Within r2SCAN, Ga$_3$RuZr$_2$ (P6$_3$/mmc) is found to have an atomic volume of 16.7 Å³/atom. Within r²SCAN+U, VNiLiO$_4$ (Imma) is found to have an atomic volume of 9.8 Å³/atom. Within r²SCANh, Al$_5$Er$_3$O$_{12}$ (Ia-3d) is found to have an atomic volume of 10.6 Å³/atom. In the lab, it shows a volume of 10.72 Å³/atom (102 K, diffraction). Within HSE06, Sn2MoO6 (Cmmm) is found to have an atomic volume of 11.8 Å³/atom. Within r²SCAN+U, Pt$_3$NiO$_6$ (Cmmm) is found to have an atomic volume of 11.2 Å³/atom. Within r2SCAN, ZnSr$_3$Li$_3$ (Imm2) is found to have an atomic volume of 34.8 Å³/atom. CdSb$_2$F$_8$ (C2/m) was studied in optB86b-vdW, where its atomic volume equals 15.8 Å³/atom. Within LDA, Ga$_3$SrGe (I4mm) is found to have an atomic volume of 20.3 Å³/atom. Within r2SCAN, TlMgCa (P-62m) is found to have an atomic volume of 27.0 Å³/atom. Nb$_4$Ti$_3$Ba$_8$O$_{24}$ (P-3m1) was studied in r²SCANh, where its atomic volume equals 13.6 Å³/atom. Bi$_2$Pb$_2$Te$_5$ (P-3m1) was studied in r²SCAN+rVV10, where its atomic volume equals 35.2 Å³/atom. Zr$_3$GeSi (Cmmm) was studied in r2SCAN, where its atomic volume equals 19.1 Å³/atom. BiMoO4 (Cmcm) was studied in HSE06, where its atomic volume equals 13.4 Å³/atom. Ta$_2$Ni$_4$O$_9$ (P-3c1) was studied in r2SCAN, where its atomic volume equals 10.5 Å³/atom. MgKAsO$_4$ (Pna2$_1$) was studied in r2SCAN, where its atomic volume equals 15.9 Å³/atom. Within rev-vdW-DF2, LiC$_2$O$_2$ (C2/m) is found to have an atomic volume of 11.1 Å³/atom. Within r²SCAN+rVV10, InBi$_3$S$_6$ (R3m) is found to have an atomic volume of 25.2 Å³/atom. Within r²SCAN+rVV10, Mg$_2$GeSiN$_4$ (Pc) is found to have an atomic volume of 11.1 Å³/atom. Within r2SCAN, Sc2TeSe2 (Immm) is found to have an atomic volume of 27.0 Å³/atom. Within r2SCAN, Ni$_5$SrP$_2$ (C2/m) is found to have an atomic volume of 13.9 Å³/atom. MoHfO$_4$ (Cmmm) was studied in r²SCAN0, where its atomic volume equals 11.9 Å³/atom. Sn$_2$Be$_2$AsP$_3$ (C2) was studied in r²SCAN+rVV10, where its atomic volume equals 20.3 Å³/atom. Within r²SCAN+U, VMnMg$_{30}$O$_{32}$ (P4/mmm) is found to have an atomic volume of 9.4 Å³/atom. NpN (Fm-3m) was studied in r2SCAN, where its atomic volume equals 15.3 Å³/atom.